Calculated properties

With PBE+D3(BJ), we obtain for β-InSe (space group P63/mmc) (-4.5% biaxial strain in the (0001) plane, other dimensions held) a mean electron effective mass of 0.10 m_e. As measured, unstrained InSe (phase not stated) has an electron mass of 0.143 m_e. Calculations on Co3Ir (space group P4/mmm) with PET-OMat-S (machine-learned potential) yield a volume of 11.9 Å³/atom. With r²SCAN+D3(BJ), we obtain for B4 MgO ((10-10) plane strained biaxially by +2%, remaining dimensions unchanged) a calculated smallest direct gap of 4.084 eV. Experiment gives unstrained MgO (Fm-3m) a band gap of 7.6 eV. With DFT-PBE, we obtain for NaCa2LaTi4O12 (space group P-42m) (-0.8% equibiaxial strain in (100)) a mean electron effective mass of 0.68 m_e. With DFT (LDA), we obtain for K3Cu3As2 (space group R-3m) (-1.5% equibiaxial strain in (0001)) a mean electron effective mass of 0.25 m_e. With WC, we obtain for wurtzite CdSe (space group P63mc) a shear modulus (Hill average) of 14.88 GPa, a Young's modulus (Hill average) of 40.80 GPa and an energy relative to the zinc blende structure of 1.21 meV/atom. Experimentally, it has a shear modulus of 15.29 GPa (polycrystal, 295 K, from pulse-echo speeds of sound) and a Young's modulus of 41 GPa (polycrystal, 298 K). Calculations on Hf2Sn2PI (space group P4mm) with DFT-PBEsol yield a volume of 22.1 Å³/atom. With DFT (LDA), we obtain for FeN (space group P63/mmc) a net magnetic moment of 0.84 μB/atom. With MACE-MPA-0 (machine-learned potential), we obtain for ordered ScTa0.5Nb0.5O4 (space group C2) a volume of 11.4 Å³/atom. Calculations on ordered Cd0.25Zn0.75O (space group Amm2) (keeping the MgZn3O4 lattice) with DFT-r2SCAN yield a mean distance to the nearest neighbour of 1.930 Å and a mean distance from the Cd site to its 4 nearest neighbours of 2.125 Å. With MACE-MPA-0 (machine-learned potential), we obtain for willemite-II Si3N4 (ε_[001] = +3%, uniaxial) a volume of 9.8 Å³/atom. Experimentally, unstrained Si3N4 (P63/m) has a volume of 10.42 Å³/atom (diffraction). With DFT-PBE, we obtain for ordered Hf0.5Zr0.5NbO4 (space group Pm) a density of 6.451 g/cm³, a mean distance to the nearest neighbour of 2.056 Å, a lattice constant a of 4.906 Å, a lattice constant b of 3.131 Å, a lattice constant c of 9.777 Å and a β of the conventional cell of 90.05 °. Calculations on Ga2AlSb3 (space group I-4m2) with DFT-PBE yield an elastic Debye temperature of 258.7 K. With rev-vdW-DF2, we obtain for a free-standing 2D crystal of ordered Hf0.75Ti0.25Se2 (-0.5% in-plane uniaxial strain perpendicular to the shortest lattice vector) an electron affinity of 5.38 eV. With PET-MAD-S 1.6 (machine-learned potential), we obtain for Li2CdSn (space group Fm-3m) a formation energy of -0.33 eV/atom. Calculations on ScInY2O6 (space group R3) with SevenNet-l3i5+D3(BJ) (machine-learned potential) yield a formation energy of -3.11 eV/atom. With AM05, we obtain for Li2BiNbO6 (space group R-3) a volume of 11.3 Å³/atom. Calculations on Nb2Mn4FeCo (space group P1) with DFT-PBE yield a lattice constant a of 5.121 Å, a lattice constant b of 5.148 Å and a lattice constant c of 8.456 Å. Calculations on SbVO3F (space group P21/c) with PBE+U yield a volume of 14.1 Å³/atom. Calculations on ordered W0.5Mo0.5S0.25Se1.75 (space group P3m1) ((0001) plane strained biaxially by -1.5%, remaining dimensions unchanged) with PBE0@PBE yield a calculated smallest direct gap of 2.737 eV. With DFT-PBE, we obtain for PbSrTi2O6 (space group Pmm2) a shear modulus (Hill average) of 39.62 GPa, a Young's modulus (Hill average) of 97.15 GPa, a Poisson's ratio (Hill average) of 0.226, a longitudinal speed of sound in a polycrystal of 4.389 km/s and a transverse speed of sound in a polycrystal of 2.611 km/s. With DFT-r2SCAN, we obtain for rock-salt VC (space group Fm-3m) a formation energy of -0.59 eV/atom. In the lab, VC (Fm-3m) shows a formation enthalpy of -100.9 kJ/mol (298 K). With PBE0@PBE, we obtain for ordered MoS0.25Se1.25Te0.5 (space group P3m1) (+0.8% equibiaxial strain in (0001)) a calculated band gap of 1.36 eV. Calculations on Mg2ScPO2 (space group I4/mmm) with SevenNet-0 (machine-learned potential) yield a formation energy of -2.10 eV/atom. Calculations on Ga3PAs2 (space group I-4m2) with DFT-PBE yield an elastic constant C13 of 44.89 GPa, an elastic constant C33 of 107.0 GPa, an elastic constant C44 of 54.96 GPa, a Poisson's ratio (Hill average) of 0.227, a Vickers hardness (empirical estimate) of 6.636 GPa and a longitudinal speed of sound in a polycrystal of 5.116 km/s. With DFT-PBE, we obtain for Ga2CS (space group P3m1) (+1% equibiaxial strain in (0001)) a lattice constant c of 6.211 Å, a density of 4.442 g/cm³ and a strain normal to the (0001) plane of -0.431 %. With revTPSS, we obtain for MnPtAs (space group P42/mmc) (on the lattice of MnPtSb) a net magnetic moment of 1.55 μB/atom. Calculations on RbW2O6 (space group Fd-3m) with revPBE (remark: doubtful: the average over energy may be far from the value at the Fermi level itself, and can even change the other way) yield a density of states within about 0.4 eV of the Fermi level of 0.500 states/eV per atom. With DFT-r2SCAN, we obtain for Ca2ZnO2Cl2 (space group I4/mmm) (P = 15 GPa) a hole mass (harmonic mean over directions) of 0.688 m_e. With GW (G₀W₀@PBE), we obtain for zinc-blende GaP (space group F-43m) (+2.4% biaxial strain in the (001) plane, other dimensions held) a calculated band gap of 1.90 eV. Measurements on unstrained GaP (zincblende, F-43m) find a band gap of 2.27 eV (300 K). With DFT-r2SCAN, we obtain for TaNb5C6 (space group P-6) (+1% equibiaxial strain in (0001)) a volume of 12.4 Å³/atom. Calculations on half-Heusler YPdBi (space group F-43m) with SCAN yield a volume of 24.6 Å³/atom.